Calculated properties

Q: What does r2SCAN shifted to the HSE06 gap+SOC give for ThPb2F8 in C2/m?
A: The refractive index (589 nm, nearly ⊥ bc plane) is 1.79, the refractive index along the b axis at 589 nm is 1.80 and the n (λ = 589 nm, E at 4° to c) is 1.81.

Q: What does r2SCAN+rVV10 shifted to the HSE06 gap give for LaUO2I2 in P4mm?
A: The ordinary index no at 589 nm (E ⊥ c) is 2.68 and the refractive index for 589 nm light polarised parallel to the c-axis is 2.36.

Q: What does r2SCAN shifted to the HSE06 gap give for Cd3GeO5 in P4/nmm?
A: The ordinary index no at 589 nm (E ⊥ c) is 2.11 and the refractive index for 589 nm light polarised parallel to the c-axis is 2.12.

Q: What does r2SCAN+rVV10 shifted to the HSE06 gap give for C16H16N2O3S in P-1?
A: The n(589 nm) at 27° from the a axis is 1.65, the refractive index n at 46° from [010] (λ = 589 nm) is 1.96 and the n (λ = 589 nm, E at 24° to c) is 2.11.

Task: estimate the r2SCAN+rVV10 shifted to the HSE06 gap result for CsAuPSeS2 in C2/m.
Answer: refractive index along the b axis at 589 nm 2.37, n(589 nm) at 21° from the a axis 2.42 and n (λ = 589 nm, E at 43° to c) 2.50

Task: estimate the r2SCAN+rVV10 shifted to the HSE06 gap result for AgReCl6 in C2/m.
Answer: n (λ = 589 nm, E at 46° to c) 2.02, refractive index n at 46° from [010] (λ = 589 nm) 2.24 and n(589 nm) at 18° from the a axis 2.65

Task: estimate the r2SCAN shifted to the HSE06 gap result for Rb2Cd3(SO4)3(OH)2·2H2O in Cmc21.
Answer: index of refraction along a at a wavelength of 589 nm 1.62, refractive index along the b axis at 589 nm 1.60 and refractive index for 589 nm light polarised parallel to the c-axis 1.61

Q: What does r2SCAN+U shifted to the HSE06 gap give for NiV(PO4)2 in P21/m?
A: The refractive index along the b axis at 589 nm is 1.84, the n(589 nm) at 28° from the a axis is 1.92 and the n (λ = 589 nm, E at 30° to c) is 2.15.

Task: estimate the r2SCAN shifted to the HSE06 gap result for Gd2Mo4O15 in P-1.
Answer: refractive index n at 59° from [010] (λ = 589 nm) 2.09, n (λ = 589 nm, E at 25° to c) 2.13 and n(589 nm) at 26° from the a axis 2.15

Task: estimate the r2SCAN+rVV10 shifted to the HSE06 gap result for TaNa2RbSe4 in I-42m.
Answer: ordinary index no at 589 nm (E ⊥ c) 2.31 and refractive index for 589 nm light polarised parallel to the c-axis 2.28

Task: estimate the r2SCAN+rVV10 shifted to the HSE06 gap result for BaTeSe3 in Pnma.
Answer: index of refraction along a at a wavelength of 589 nm 3.26, refractive index along the b axis at 589 nm 3.76 and refractive index for 589 nm light polarised parallel to the c-axis 3.56

Task: estimate the r2SCAN shifted to the HSE06 gap result for monoclinic KClO3 in P21/m.
Answer: n (λ = 589 nm, E at 19° to c) 1.46, refractive index along the b axis at 589 nm 1.64 and n(589 nm) at 36° from the a axis 1.65
When KClO3 (P21/m) is measured, the refractive index is 1.409 (monoclinic, at 589 nm, lower of two listed indices).

Q: What does r2SCAN+rVV10 shifted to the HSE06 gap give for Fr2MgTe2 in Ibam?
A: The index of refraction along a at a wavelength of 589 nm is 2.22, the refractive index along the b axis at 589 nm is 2.22 and the refractive index for 589 nm light polarised parallel to the c-axis is 2.27.

Task: estimate the r2SCAN+rVV10 shifted to the HSE06 gap result for NiH3IO6·6H2O in Pc.
Answer: index of refraction at 589 nm for light polarized perpendicular to the ab-plane 1.60, index of refraction along a at a wavelength of 589 nm 1.62 and refractive index along the b axis at 589 nm 1.64

Q: What does r2SCAN+rVV10 shifted to the HSE06 gap give for C4H8Cl3MoO2 in P-1?
A: The n(589 nm) at 38° from the a axis is 1.81, the n (λ = 589 nm, E at 39° to c) is 1.85 and the refractive index n at 50° from [010] (λ = 589 nm) is 1.91.

Task: estimate the r2SCAN+U shifted to the HSE06 gap result for CrCaP2O7 in P-1.
Answer: n (λ = 589 nm, E at 40° to c) 1.65, n(589 nm) at 50° from the a axis 1.67 and refractive index n at 42° from [010] (λ = 589 nm) 1.68

Task: estimate the r2SCAN shifted to the HSE06 gap result for SrBiO5As in P-1.
Answer: n(589 nm) at 31° from the a axis 1.93, refractive index at 589 nm nearly normal to the ab plane 1.94 and refractive index n at 40° from [010] (λ = 589 nm) 1.98

Task: estimate the r2SCAN shifted to the HSE06 gap result for sanguite (KCuCl3) in P21/c.
Answer: n(589 nm) at 39° from the a axis 1.67, refractive index along the b axis at 589 nm 1.88 and n (λ = 589 nm, E at 46° to c) 2.00
In the lab, KCuCl3 (P21/c) shows a refractive index of 1.9 (at 589 nm, greatest principal value).

Task: estimate the r2SCAN+rVV10 shifted to the HSE06 gap result for CsKZn2Cl6 in C2/c.
Answer: refractive index for 589 nm light polarised parallel to the c-axis 1.63, refractive index at 589 nm normal to the bc plane 1.65 and refractive index along the b axis at 589 nm 1.65

Task: estimate the r2SCAN+U shifted to the HSE06 gap result for VCdRbF6 in Imma.
Answer: index of refraction along a at a wavelength of 589 nm 1.53, refractive index along the b axis at 589 nm 1.49 and refractive index for 589 nm light polarised parallel to the c-axis 1.53

Q: What does r2SCAN shifted to the HSE06 gap give for KRb3As2O5 in Cm?
A: The n(589 nm) at 28° from the a axis is 1.70, the refractive index along the b axis at 589 nm is 1.76 and the n (λ = 589 nm, E at 38° to c) is 1.78.

Q: What does r2SCAN+U shifted to the HSE06 gap give for Cr2CoCeO8 in Cm?
A: The n(589 nm) at 42° from the a axis is 2.63, the n (λ = 589 nm, E at 40° to c) is 2.59 and the refractive index along the b axis at 589 nm is 3.22.

Q: What does r2SCAN+rVV10 shifted to the HSE06 gap give for Hf3Cu2Tl2Se8 in C2/m?
A: The n(589 nm) at 10° from the a axis is 3.27, the refractive index along the b axis at 589 nm is 3.66 and the refractive index at 589 nm nearly normal to the ab plane is 3.81.

Task: estimate the r2SCAN shifted to the HSE06 gap result for ReK2F6 in P-3m1.
Answer: ordinary index no at 589 nm (E ⊥ c) 1.54 and refractive index for 589 nm light polarised parallel to the c-axis 1.52